| compound | symmetry | system | theory | remark | calculated band gap Eg [eV] | measured |
|---|---|---|---|---|---|---|
| AlBN2 | Cm | +1.5% biaxial strain in the (001) plane | DSH | - | 4.92 | - |
| CaAsPN4 | Cc | - | hybrid DFT (HSE06) | - | 4.51 | - |
| Nb2PbC | P63/mmc | - | DFT (r2SCAN) | - | 0.00 | - |
| calcium metaantimonate | C2/m | - | hybrid DFT (HSE06) | - | 3.61 | CaSb2O6 (P-31m): band gap 5.0 eV (powder, optical) |
| Mg2Cd3Se3Te2 | R3m | -3.6% uniaxial strain along [0001] | rev-vdW-DF2 | - | 0.38 | - |
| Ga4NP2Sb | P3m1 | - | DFT (r2SCAN) | - | 0.00 | - |
| LuCuO2 | R-3m | +2% biaxial strain in the (10-10) plane | hybrid DFT (HSE06) | - | 3.63 | - |
| NbAgAu | P63/mmc | - | DFT (r2SCAN) | - | 0.00 | - |
| CsNaOsO4 | I-4 | - | hybrid DFT (HSE06) | - | 2.56 | - |
| Rb3CdH5 | I4/mcm | +0.8% biaxial strain in the (001) plane | revM06 | - | 5.66 | - |
| Pb4CdSe5 | I4/m | - | N12-SX | - | 1.20 | - |
| GeSnTeSe | Cm | - | hybrid DFT (HSE06) | - | 0.56 | - |
| Ag3H2F | I4/mmm | - | hybrid DFT (HSE06) | - | 1.60 | - |
| ScRh2NiB | P4/mmm | -1.5% biaxial strain in the (110) plane | DFT (r2SCAN) | - | 0.00 | - |
| Sc2InN3 | P-3m1 | at 8 GPa | evGW0@PBEsol | - | 2.25 | - |
| CoZnSn2O6 | R3 | - | DFT (r2SCAN) | - | 0.64 | - |
| Sn4S6TeSe | Pm | - | rVV10 | - | 0.00 | - |
| Cs2FeF5 | P4/mmm | - | hybrid DFT (HSE06) | - | 4.91 | - |
| NiCoS2 | P-4m2 | - | PBEsol+DMFT | - | 0.00 | - |
| Cu4SnSiS6 | Cm | - | evGW0@r2SCAN | - | 0.90 | Cu2Sn0.5Si0.5S3 (alloy, Cc): band gap 1.4 eV |
| Rb2BaThTe4 | P2/m | - | hybrid DFT (HSE06) | - | 2.02 | - |
| Ge3C5 | P1 | - | hybrid DFT (HSE06) | doubtful | 0.75 | - |
| ZrVW2 | P4/mmm | on the lattice of NbVW2 | HSE12 | - | 0.00 | - |
| In2GaAlSb3As | P1 | - | DFT (r2SCAN) | - | 0.50 | - |